DFT results

SnO2 (Pnma) | hybrid DFT (HSE06) | calculated band gap: 3.26 eV; vs experimental value: SnO2 (rutile, P42/mnm): band gap 3.8 eV (powder, UV-vis-NIR diffuse reflectance)
NaLiPtGa (F-43m) | r2SCAN+rVV10 | density: 7.99 g/cm³ | energy above competing phases: 142 meV/atom | cohesive energy: 3.39 eV/atom | states at Fermi level: 0.36 per eV per atom
HgCl2 (mercuric chloride) (Pnma) | r2SCAN+rVV10 | volume: 26.4 Å³/atom; vs experimental value: volume 27.37 Å³/atom (diffraction)
TlZnF3 (Pm-3m) | a hybrid's calculation of manganese's light (HSE06 ΔSCF on r2SCAN+U's structure, scaled to measurement) | energy of Mn²⁺'s emission: 2.25 eV
hBN with substitutional C at B(-1,0), B(0,0), B(1,0), B(1,1), N(-1,-1), N(0,-1), N(1,0) and substitutional Be at B(0,1) under (0, +1)% strain | ΔSCF with r2SCAN (spin-purified singlet) | zero-phonon line: 2.701 eV
vanadium cobalt boride (VCoB3) (Cmcm) | DFT (r2SCAN) | volume: 7.7 Å³/atom; vs experimental value: volume 7.95 Å³/atom (diffraction)
gadolinium platinum hydride (Gd2Pt6H) (R3m) | DFT (r2SCAN) | density: 17.14 g/cm³ | cohesive energy: 5.84 eV/atom
thallium copper oxide (TlCu3O2) (R-3m) | r2SCAN+rVV10 | density: 7.21 g/cm³ | energy above competing phases: 61 meV/atom | cohesive energy: 3.92 eV/atom